* MnP-type WP (Pnma, no. 62), -2% uniaxial strain along [100]: r2SCAN+SOC density of states within about 0.2 eV of the Fermi energy 0.380 states/eV per atom, strain energy per atom 4.764 meV/atom, axial stress under uniaxial loading (tensile positive) -5.345 GPa
* Cs4ZnAsP (R3m, no. 160): PBEsol harmonic average of the effective mass of holes over crystal directions 1.056 m_e, Voigt–Reuss–Hill shear modulus 6.37 GPa, isotropic Young's modulus in the Voigt–Reuss–Hill (VRH) scheme 16.58 GPa, ω_max(Γ) of the simulation cell 388.9 cm^-1, excess enthalpy over a mechanical mixture of R-3m Cs4ZnAs2 and R-3m Cs4ZnP2 0.732 meV/atom, ν_H 0.301
* AuF3 (P6322, no. 182): WC mean atomic volume 14.5 Å^3/atom
* La2Zn2GeSn (P-6m2): HSE06 mean atomic volume 24.9 Å^3/atom
* NaBe4As3 (R-3m): HSE06 calculated band-gap energy 1.07 eV
* AlZrIn6 (P4/mmm): PBEsol ρ(300 K) 28.2 μΩ-cm
* Sr5Se4Te (Immm): HSE06 isotropic aggregate V_S 2.442 km s⁻¹, Debye temperature (elastic) 253.3 K
* ZrWSn2Se3S5 (P1, no. 1): PBEsol density of states within about 0.4 eV of the Fermi energy 0.397 states/eV per atom, Voigt–Reuss–Hill shear modulus 19.17 GPa, isotropic Young's modulus in the Voigt–Reuss–Hill (VRH) scheme 47.53 GPa, ν_H 0.240, longitudinal sound velocity v_l (polycrystalline) 3.266 km s⁻¹, isotropic aggregate V_S 1.911 km s⁻¹
* W (Pm-3n), +1% uniaxial strain along [110], other dimensions held: EAM (force field) (remark: without LO-TO splitting) highest optical phonon frequency at Γ 182 cm^-1
* Sc2PdAg (Fm-3m, no. 225): PBEsol+DMFT largest screened d-shell local moment in the paramagnetic phase 0.016 Bohr magnetons, largest equal-time local magnetic moment of any d shell 0.740 Bohr magnetons, mass enhancement m*/m 1.004
* Mn2SnNi9 (P-3m1, no. 164): MACE-MPA-0 (machine-learned potential) B_0 183 GPa
* LaAg2Pt3 (Cmmm, no. 65): PBEsol ρ(300 K) 19.3 μΩ-cm
* TaTi3Si4 (Pm, no. 6): PBEsol density of states within about 0.2 eV of the Fermi energy 0.491 states/eV per atom, Voigt–Reuss–Hill shear modulus 106.8 GPa, isotropic Young's modulus in the Voigt–Reuss–Hill (VRH) scheme 265.1 GPa, ν_H 0.241, longitudinal sound velocity v_l (polycrystalline) 7.093 km s⁻¹, isotropic aggregate V_S 4.146 km s⁻¹
* ordered In0.5Ga0.5Sb (P-4m2, no. 115), 2 + 2 superlattice: PBEsol average κ_L at room temperature 9.380 W/m·K, lattice thermal conductivity perpendicular to the c axis at room temperature 10.18 W/m·K, lattice thermal conductivity parallel to c (300 K) 7.781 W/m·K, average κ_L at room temperature (isotopically pure) 9.456 W/m·K [experiment: In0.5Ga0.5Sb (alloy, F-43m): thermal conductivity = 0.053 W/(cm K), or 5.3 W/(m K) (polycrystal, 300 K)]
* Ti2Pt2Pd2InAl (P-4m2): MACE-MPA-0 (machine-learned potential) (remark: doubtful: it relaxed to a cell whose proportions differ from the given one's by over 8%; without LO-TO splitting) highest optical phonon frequency at Γ 281 cm^-1
* Sr2PtCu3 (R-3m, no. 166): r2SCAN out-of-plane (c-axis) ρλ product 16.93 10⁻¹⁶ Ω m²
* B5P2AsBiSb (P1, no. 1): PBEsol mean atomic volume 14.5 Å^3/atom
* Sr2TlInCl6 (R3): HSE06 calculated band-gap energy 4.64 eV
* Y3TiB8 (P6/mmm): r2SCAN mean atomic volume 11.3 Å^3/atom
* Sc3Bi2 (R-3m, no. 166): LDA mean atomic volume 25.3 Å^3/atom
* quaternary Heusler MnCoNiSn (F-43m), +1% biaxial strain in the (001) plane: PBEsol magnetization M 1.19 Bohr magnetons per atom [experiment: unstrained MnCoNiSn (F-43m): saturation moment per atom = 1.2 μB (5 K, magnetisation isotherm to 50 kOe)]
* ZrZnSi (P-6m2, no. 187): PBEsol ρ(300 K) 20.5 μΩ-cm
* ordered Sn0.25Ge0.75O2 (Immm, no. 71): PBEsol (remark: doubtful) total (electronic + ionic) dielectric constant 15.9
* YCu2As2 (P-3m1, no. 164): HISS+SOC calculated band-gap energy 0.00 eV
* LaNbO4 (I41/a, no. 88), -3% uniaxial strain along [001]: HSE06 calculated band-gap energy 5.68 eV [experiment: unstrained LaNbO4 (monoclinic fergusonite, C2/c): band gap = 4.35 eV (powder, UV-vis diffuse reflectance)]
* Ba3In2O6 (I4/mmm, no. 139): MACE-MPA-0 (machine-learned potential) ΔH_f -2.27 eV per atom
* AgBSe2 (I-42d, no. 122): HSE06 calculated band-gap energy 2.65 eV
* corundum-type In2S3: r2SCAN+rVV10 mean atomic volume 22.1 Å^3/atom [experiment: volume = 21.83 Å³/atom (diffraction)]
* CoAl5 (Pmmm, no. 47): EAM (force field) mean atomic volume 15.6 Å^3/atom
* Mg3SnS4 (P4/mmm, no. 123): CHGNet 0.3.0 (machine-learned potential) (remark: without LO-TO splitting) highest optical phonon frequency at Γ 275 cm^-1
* HfScInAl (I4/mmm, no. 139): r2SCAN crystallographic density D_x 7.480 g cm⁻³, average nearest-neighbor distance 2.980 angstrom, lattice parameter a 4.363 angstrom, lattice constant c 17.04 angstrom, avg. NN distance at the Hf site (12 neighbors) 3.062 angstrom
* Al3As2Sb (I-4m2, no. 119), -1.5% biaxial strain in the (001) plane: DD-r2SCANH calculated direct gap E_g,dir 2.057 eV